DFT results

We ran DFT-PBE on a sheet of SnGeSe2 [Pmc21] (2 layers) and found that its calculated direct band gap is 0.948 eV.
When the (11-20) GaAlPSb surface [P3m1] (4.1 Å thick layer) is calculated with HSE06+D3(BJ), the calculated direct band gap is 2.379 eV.
We ran hybrid DFT (HSE06) on chalcopyrite ZnSnAs2 [I-42d] and found that its calculated direct band gap is 0.717 eV. Experiment gives ZnSnAs2 (I-42d) a band gap of 0.67 eV.
We ran DFT (LDA) on the (11-20) surface of Y2ScInN4 [R-3m] (6.7 Å film) and found that its calculated direct band gap is 1.041 eV.
When an isolated sheet of WMoO6 [Pmn2_1] (3L) is calculated with r2SCAN0, the calculated direct band gap is 4.388 eV.
We ran HSE06@PBE on Ga3AlN4 [P3m1] and found that its calculated direct band gap is 3.393 eV. Experiment gives Ga3AlN4 (alloy, P63mc) a band gap of 3.95 eV (film, 106 nm, 300 K, spectroscopic ellipsometry).
We ran DFT-PBE on the (100) surface of ScAlO3 [C2/m] (18.5 Å film) and found that its calculated direct band gap is 4.383 eV.
When the (110) B1 AlN surface (11.5 Å thick layer) is calculated with PBE0@PBE, the calculated direct band gap is 3.119 eV. Experiment gives AlN (F-43m) a smallest direct gap of 5.93 eV (film, spectroscopic ellipsometry).
We ran rSCAN on NaBiF4 [R-3m] and found that its calculated direct band gap is 4.965 eV.
We ran DFT (LDA) on the (100) surface of ZnSiO3 [C2/m] (5.9 Å film) and found that its calculated direct band gap is 3.198 eV.
We ran HSE06@PBE on an isolated sheet of 2H-MoTe2 [P6_3/mmc] (4L) and found that its calculated direct band gap is 1.557 eV. Experimentally, MoTe2 (P63/mmc) has a smallest direct gap of 1.06 eV (roughly, as the A exciton's energy, at an unstated temperature, by spectroscopic ellipsometry, on exfoliated multilayer flakes).
When KSbO2 [C2/c] is calculated with AM05, the calculated direct band gap is 1.858 eV.
We ran HSEsol on the (110) surface of zinc-blende SiGe [F-43m] (5.9 Å film, hydrogen-capped) and found that its calculated direct band gap is 2.147 eV.
When ZrSnS4 [P2/m] is calculated with HSEsol, the calculated direct band gap is 1.210 eV.
When anhydrite (CaSO4) is calculated with PBEsol0, the calculated direct band gap is 9.242 eV.
When an isolated sheet of In4TeSeS2 [Cm] (2L) is calculated with PBE0@PBE, the calculated direct band gap is 2.415 eV.